| Compound | Symmetry | System | Method | Remark | Result | measured |
|---|---|---|---|---|---|---|
| Sn5HgSe6 | C2/m | - | optB88-vdW | doubtful: it includes the strain energy of another functional's geometry | ΔHf -0.4 eV per atom | - |
| Li₃Tl | Fm3̄m | pressurized to 3 GPa | r2SCAN meta-GGA | - | atomic volume 17 Å3/atom | Li3Tl (Fm-3m) at ambient pressure: volume 18.55 Å³/atom (diffraction) |
| NbTi₅C₃N₃ | P4mm | - | r²SCAN+SOC | - | density of states within about 0.4 eV of the Fermi energy 0.322 states/eV per atom | - |
| Ni₂CuGa | P4/mmm | shear strain of +6.75% between the [110] and [001] directions | PET-OMat-S (machine-learned potential) | - | E(ε) − E(0) 17.63 meV/atom; τ 7.175 GPa | - |
| ordered Si₀.₅Ge₀.₅ | Fmmm | - | GFN1-xTB (tight binding) | without LO-TO splitting | maximum zone-center phonon frequency (no LO-TO splitting) 442 1/cm | Si0.5Ge0.5 (diamond-type random alloy, Fd-3m): highest zone-centre phonon 490 cm⁻¹ (film, 300 K, Raman scattering) |
| Mo₂RhIr | Pmmm | - | r2SCAN meta-GGA | - | room-temperature resistivity 8 uOhm cm | - |
| PbHfSe3 | P-1 | - | DFT (PBEsol) | - | atomic volume 27 Å3/atom | - |
| Mg₃Zn₄S₅Se₂ | R3m | - | PBEsol+D3 | - | ΔHf -1.1 eV per atom | - |
| Ca₂ZnAsSb | Cmc2₁ | - | r2SCAN meta-GGA | - | ΔHf -1.1 eV per atom | - |
| Mo₂SSeTe₂ | Pm | - | rVV10 | - | ΔHf -0.4 eV per atom | - |
| Sr₂SF₂ | P3̄m1 | - | vdW-DF-C09 | - | theoretical electronic band gap 3.6 eV | - |
| W₂P₃ | P6₃/mmc | - | HSE06+D3(BJ) | - | atomic volume 15 Å3/atom | - |
| TiSi₄C₅ | I4̄m2 | - | DFT-LDA | doubtful: it includes the strain energy of another functional's geometry | ΔHf -0.2 eV per atom | - |
| K₃AlGa₂O₆ | C2/m | - | MACE-MPA-0 (machine-learned potential) | without LO-TO splitting | maximum zone-center phonon frequency (no LO-TO splitting) 546 1/cm | - |
| InGa3As3N | Pm | - | PET-MAD-S 1.6 (machine-learned potential) | without LO-TO splitting | maximum zone-center phonon frequency (no LO-TO splitting) 541 1/cm | - |
| GaAl₃P₃As | Pm | - | PBE0 | - | theoretical direct gap Eg,dir 2.838 eV | - |
| BaBi₂Se₄ | R3̄m | - | rVV10 | - | elastic tensor component C13 27.71 GPa; elastic tensor component C33 49.46 GPa; elastic tensor component C44 26.90 GPa; Poisson's ratio (Hill) 0.274 | - |
| Ag₃Cd | Pm3̄m | - | DFT (PBEsol) | - | ΔHf -0.1 eV per atom | - |
| BiSbNb2O8 | Cm | - | DFT (PBEsol) | - | ΔHf -2.1 eV per atom | - |
| Li2AgAsS4 | I-42m | +1.5% biaxial strain in the (100) plane | DFT (PBEsol) | - | atomic volume 20 Å3/atom | - |
| ordered Si₀.₇₅Ge₀.₂₅N | Pm | - | DFT-LDA | - | atomic volume 13 Å3/atom | - |
| scheelite lanthanum orthoniobate | - | - | TM | - | theoretical direct gap Eg,dir 4.336 eV | LaNbO4 (monoclinic fergusonite, C2/c): band gap 4.35 eV (powder, UV-vis diffuse reflectance) |
| Ge₃S₅Se | Cm | (001) biaxial strain, ε = +3% | r²SCAN+rVV10 | - | E(ε) − E(0) 9.156 meV/atom; half-trace of the in-plane stress tensor (compression negative) 2.224 GPa | - |
| SrPb2Bi | P4/mmm | -0.8% biaxial strain in the (110) plane | HSE06 hybrid DFT | - | frequency of the lowest Γ-point optical mode (negative values denote imaginary frequencies) 11.40 1/cm | - |